Computed values

When SrInSn (P6₃/mmc, hexagonal) is calculated with PBEsol, the lowest optical phonon frequency at Γ (imaginary shown as negative) is 34.79 cm⁻¹. When Ta7Co6 (R-3m) is calculated with r2SCAN, the DOS near EF (about ±0.4 eV) is 0.960 states/eV per atom. We ran SCAN on Ti₂CN (Pmmn, orthorhombic) (uniaxial [010] strain of +1.6%) and found that its calculated band gap is 0.0 eV. We ran SevenNet-l3i5 (machine-learned potential) on CdHg₄S₅ (Imm2, orthorhombic) and found that its lowest optical phonon frequency at Γ (imaginary shown as negative) is 23.31 cm⁻¹. We ran PET-OMat-S (machine-learned potential) on Li₂Mg₄PtNi (R3̄m, rhombohedral) and found that its ΔEf is -0.4 eV/atom. When kesterite Ag₂ZnSiSe₄ is calculated with PBE (remark: doubtful), the directionally averaged hole effective mass (harmonic mean) is 0.284 mₑ. We ran PBEsol on TaO₂ (Fm3̄m, cubic) (6 GPa) and found that its DOS near EF (about ±0.2 eV) is 1.329 states/eV per atom, its Fermi velocity averaged over the Fermi surface is 1.956 10⁵ m/s and its enthalpy referenced to the rutile-type (P4₂/mnm) polymorph is 196.3 meV atom⁻¹. We ran PBE on Ti₂NbN₃ (Immm, orthorhombic) (uniaxial [100] strain of +0.75%) and found that its cell length a is 3.063 Å, its unit-cell parameter b is 4.308 Å, its unit cell dimension c is 9.130 Å, its crystal density is 6.358 g/cm^3, its mean NN distance is 2.132 Å and its shortest Ti–neighbor distance in the first coordination shell is 2.122 Å. We ran PBEsol on MgZnSi₂O₆ (Cm, monoclinic) (uniaxial [010] strain of -1%) and found that its cell volume per atom is 10 A^3/atom. When LiGaO₂ (P4/mmm, tetragonal) (uniaxial [001] strain of -1.6%) is calculated with LDA, the strain energy Es is 3.792 meV atom⁻¹ and the longitudinal stress in uniaxial tension (+) or compression (−) is -9.489 GPa. When MgCdSn₂O₆ (R3, rhombohedral) (+1% (0001) biaxial strain) is calculated with PBE, the strain energy Es is 2.252 meV atom⁻¹ and the mean in-plane stress σ∥ (positive = tensile) is 3.068 GPa. When 3R-WS₂ (R3m, rhombohedral) (uniaxial [112̄0] strain of +0.8%) is calculated with GFN1-xTB (tight binding), the cell volume per atom is 17 A^3/atom. Experiment gives unstrained WS2 (R3m) a volume of 17.74 Å³/atom (diffraction). We ran PBEsol on NiCd (P-6m2) (remark: doubtful) and found that its Fermi velocity averaged over the Fermi surface is 4.221 10⁵ m/s. When HfSnS₄ (C2/m, monoclinic) is calculated with LDA, the cell volume per atom is 21 A^3/atom. We ran LDA on CrMnB₈ (C2/m, monoclinic) and found that its DOS near EF (about ±0.2 eV) is 0.195 states/eV per atom, its spin polarisation of the electronic states near the Fermi level is 32.19 % and its maximum site-projected spin moment is 0.535 μ_B. When Zn2SeTe (P3m1) is calculated with PBE+D3+U, the average electron effective mass is 0.12 mₑ. We ran PBEsol on rock-salt FeO and found that its crystal density is 6.222 g/cm^3, its mean NN distance is 2.124 Å, its cell length a is 4.249 Å and its average nearest-neighbor distance at the 6-coordinate Fe site is 2.124 Å. In the lab, it shows a density of 5700 kg/m³ (cubic, 298 K) and a = 4.307 Å (wüstite, actual composition about Fe0.95O). We ran AM05 on HfZrN₂ (P6̄m2, hexagonal) (uniaxial [11̄00] strain of -0.5%) and found that its DOS near EF (about ±0.2 eV) is 0.271 states/eV per atom. When Ni₈Ge₃Si (Pmm2, orthorhombic) (uniaxial [010] strain of +0.75%) is calculated with r2SCAN, the DOS near EF (about ±0.4 eV) is 0.532 states/eV per atom, the strain energy Es is 0.510 meV atom⁻¹ and the longitudinal stress in uniaxial tension (+) or compression (−) is 1.932 GPa. When 1T-HfSe₂ (P3̄m1, trigonal) is calculated with PBE+D3(BJ), the cell volume per atom is 24 A^3/atom. We ran SevenNet-l3i5 (machine-learned potential) on Au₂AgIn (P3m1, trigonal) and found that its ΔEf is 0.0 eV/atom. When WMo₃N₄ (C2/m, monoclinic) (uniaxial [010] strain of +3%) is calculated with optB88-vdW, the DOS near EF (about ±0.2 eV) is 0.446 states/eV per atom. When Ge₃Si₃N₈ (P6̄, hexagonal) (+2.4% (0001) biaxial strain) is calculated with PBEsol, the calculated band gap is 2.6 eV. We ran PBE on VNbO4 (Pmmm) (+1% biaxial strain in the (001) plane) and found that its magnetization M is 0.3 μB per atom. When TiTaSi₂ (P6̄m2, hexagonal) is calculated with PBEsol, the DOS near EF (about ±0.2 eV) is 0.419 states/eV per atom, the Fermi velocity averaged over the Fermi surface is 6.582 10⁵ m/s, the Voigt–Reuss–Hill shear modulus is 65.75 GPa, the E_VRH is 174.7 GPa, the elastic stiffness coefficient c11 is 204.4 GPa and the elastic stiffness coefficient c12 is 146.3 GPa. When Co2Ni3Si10 (I4/mmm) (-3% biaxial strain in the (001) plane) is calculated with GFN1-xTB (tight binding), the cell volume per atom is 15 A^3/atom. We ran r2SCAN+rVV10 on Sn₂SiC (R3m, rhombohedral) (4 GPa) and found that its cell length a is 3.564 Å, its unit cell dimension c is 20.59 Å, its crystal density is 6.102 g/cm^3, its mean NN distance is 2.121 Å, its shortest Si–neighbor distance in the first coordination shell is 1.804 Å and its longest Si–neighbour distance in the first coordination sphere is 1.804 Å. When spinel Si₃N₄ is calculated with PW91 (remark: doubtful: it includes the strain energy of another functional's geometry), the energy difference ΔE with respect to the P63/m phase is 153.4 meV atom⁻¹. We ran HSE06 on an atomically thin sheet of ZrSe₂ (at the lattice parameters of SnSe₂) and found that its calculated Eg^dir is 1.975 eV. When Zr₄Cr₂C₃N₃ (P4mm, tetragonal) (treated as non-magnetic) is calculated with PBEsol, the DOS near EF (about ±0.4 eV) is 0.718 states/eV per atom. We ran LDA on a sheet of GeSc2Te4 and found that its VBM depth below vacuum is 5.4 eV. When La3Al3N2O6 (Cm) (+2.4% uniaxial strain along [001]) is calculated with PET-OMat-S (machine-learned potential), the strain energy Es is 4.260 meV atom⁻¹ and the longitudinal stress in uniaxial tension (+) or compression (−) is 3.663 GPa.